With DFT (LDA), we obtain for the (11-20) surface of KBrF6 in R-3 (3.8 Å film) an electron affinity (EA) of 5.13 eV.
With PBEsol+D3(BJ), we obtain for CdZnSe2 (11-20) in R3m (8.3 Å slab) an electron affinity (EA) of 3.95 eV.
Calculations on MgZnO2 (10-10) in R-3m (4.3 Å slab) with DFT-PBEsol yield an electron affinity (EA) of 3.22 eV.
Calculations on zinc-blende GaP (110) (7.8 Å slab) with PBE0@PBE yield an electron affinity (EA) of 3.54 eV. As measured, it has an electron affinity of 3.74 eV ((110) face, photoemission ionisation energy less the band gap).
Calculations on a neutral H vacancy in a sheet of Si3H (32-atom cell) with HSE06@PBE yield an electron affinity (EA) of 3.98 eV.
Calculations on the (0001) surface of InGaO3 in R-3 (9.4 Å film) with DFT-PBEsol yield an electron affinity (EA) of 4.51 eV.
Calculations on a two-dimensional structure of Bi2Sb4Te9 in C2/m (number of layers: 1) with PBE+D3(BJ) yield an electron affinity (EA) of 4.22 eV.
Calculations on SnGe (11-20) in P3m1 (8.6-Å-thick slab passivated with hydrogen) with PBEsol+D3(BJ) yield an electron affinity (EA) of 3.87 eV.
Calculations on a two-dimensional structure of Sn2SbS2I3 in Cmc2_1 (2-layer-thick film) with rev-vdW-DF2 yield an electron affinity (EA) of 4.56 eV.
With DFT (LDA), we obtain for a two-dimensional structure of yellow TlI (2-layer-thick film) an electron affinity (EA) of 3.22 eV. Experiment gives TlI (Cmcm) an electron affinity of 3 eV (p-type).
With DFT-PBEsol, we obtain for CaSb2 (100) in Cmcm (4.6 Å slab) an electron affinity (EA) of 3.80 eV.
Calculations on a sheet of In4TeSeS2 in Pm (1 layer) with r2SCAN+D4 (remark: doubtful) yield an electron affinity (EA) of 4.42 eV.
Calculations on a (10-10) film of GaN (about 8 Å thick, with B for the outermost Ga) with DFT-PBEsol yield an electron affinity (EA) of 3.93 eV.
With HSE06@PBE, we obtain for the (10-10) surface of InAlS3 in P63/mmc (13.5 Å film) an electron affinity (EA) of 4.34 eV.
With HSEsol, we obtain for a sheet of PbO an electron affinity (EA) of 1.82 eV.
With HSE06@PBE, we obtain for the (101) surface of rutile GeO2 in P42/mnm (9.6 Å film) an electron affinity (EA) of 5.93 eV.
Calculations on the (110) surface of CuInTe2 in I-42d (4.5 Å film) with PBEsol+D3 yield an electron affinity (EA) of 3.73 eV.
Calculations on Ga4PAs2Sb (010) in Cm (4.1 Å slab) with DFT-PBE yield an electron affinity (EA) of 3.74 eV.
Calculations on a two-dimensional structure of alpha-MoO3 (number of layers: 1) with DFT-PBE yield an electron affinity (EA) of 6.77 eV. In the lab, MoO3 (Pnma) shows an electron affinity of 6.4 eV.
With rVV10, we obtain for a sheet of ZnWO4 in C2/c (1 layer) an electron affinity (EA) of 4.30 eV.
With PBE+D3(BJ), we obtain for a two-dimensional structure of InGaSeTe in Cm (number of layers: 1) an electron affinity (EA) of 4.14 eV.
Calculations on a two-dimensional structure of Hf3ZrSe8 in C2/m (number of layers: 1) with r2SCAN+D3(BJ) yield an electron affinity (EA) of 5.00 eV.
With RPBE+D3, we obtain for the (10-10) surface of zincite (ZnO) (11.2 Å slab) an electron affinity (EA) of 4.61 eV. In experiments on it, the electron affinity is 4.6 eV (single crystal, (10-10) face, sputtered and annealed, extrapolated to time zero after annealing, ARUPS).
With DFT-r2SCAN, we obtain for monoclinic ZrO2 (001) (5.3 Å slab) (remark: doubtful: the cells may differ in a second way, such as a distortion that only some of them made, so their differences needn't come from the stated change) an electron affinity (EA) of 2.97 eV. When ZrO2 (phase not stated) is measured, the electron affinity is 2.5 eV.